NiSnO3 (nickel stannate) (space group R-3) | r²SCAN+rVV10 | atomic volume: 11.0 Å^3/atom
K2CdSiTe2Se2 (space group Fmm2) | HSE06 hybrid DFT | atomic volume: 31.3 Å^3/atom
Be12SiB6 (space group Pmm2) | r2SCAN meta-GGA | atomic volume: 8.0 Å^3/atom
MgHfH4 (space group R-3m) | GGA-PBEsol | atomic volume: 8.5 Å^3/atom
Cr4C3N (space group Fmm2) | r2SCAN meta-GGA | atomic volume: 8.1 Å^3/atom
CuB3SeS3 (space group C2/m) | r2SCAN meta-GGA | atomic volume: 15.1 Å^3/atom
ScTa3O6 (space group P6322) | r2SCAN meta-GGA | atomic volume: 11.8 Å^3/atom
BaTa2O6 (space group Fm-3m) | r2SCAN meta-GGA | atomic volume: 14.1 Å^3/atom
hexagonal Sb2Te (space group P-3m1) | r²SCAN+D4 | atomic volume: 31.0 Å^3/atom
Li2MgSn2Te4 (space group R-3m) | r²SCAN+rVV10 | atomic volume: 27.8 Å^3/atom
(NH4)2K10NaZn6RhF28 (space group P1) | r²SCAN+rVV10 | atomic volume: 12.5 Å^3/atom
Ca3Mg6SnGeSi3 (space group P63) | r2SCAN meta-GGA | atomic volume: 22.4 Å^3/atom
CuRhO2 (space group P3m1) | r²SCAN+U | atomic volume: 11.0 Å^3/atom [lab value: CuRhO2 (R-3m): volume = 11.71 Å³/atom (diffraction)]
TmGeO (space group R-3m) | r2SCAN meta-GGA | atomic volume: 16.9 Å^3/atom
MgTi6N8 (space group Fm-3m) | r2SCAN meta-GGA | atomic volume: 9.8 Å^3/atom
HfTa2Nb5 (space group P4/mmm), without spin polarization | r2SCAN meta-GGA | atomic volume: 18.5 Å^3/atom
NiSb2 (nickel diantimonide) (space group Pnnm) | r2SCAN meta-GGA | atomic volume: 21.1 Å^3/atom [lab value: volume = 20.95 Å³/atom (diffraction)]
SbF3 (antimony trifluoride) (space group Pm-3m) | r2SCAN meta-GGA | atomic volume: 21.2 Å^3/atom [lab value: SbF3 (Ama2): volume = 16.76 Å³/atom (diffraction)]
GeSe (space group Cmc21) | r²SCAN+D4 | atomic volume: 23.2 Å^3/atom [lab value: GeSe (Pnma): volume = 22.91 Å³/atom (diffraction)]
RbErHgCl6 (space group P312) | r²SCAN+rVV10 | atomic volume: 31.6 Å^3/atom
KLiTe (space group P4/nmm) | HSE06 hybrid DFT | atomic volume: 30.0 Å^3/atom [lab value: volume = 30.12 Å³/atom (diffraction)]
sillenite bismuth silicon oxide | HSE06 hybrid DFT | atomic volume: 15.9 Å^3/atom [lab value: volume = 15.63 Å³/atom (diffraction)]
ThPtSi3 (space group I4mm) | r2SCAN meta-GGA | atomic volume: 17.8 Å^3/atom
ZnSb2O4 (zinc antimonite) (space group C2/m) | r²SCAN+rVV10 | atomic volume: 15.9 Å^3/atom [lab value: ZnSb2O4 (P42/mbc): volume = 15.28 Å³/atom (diffraction)]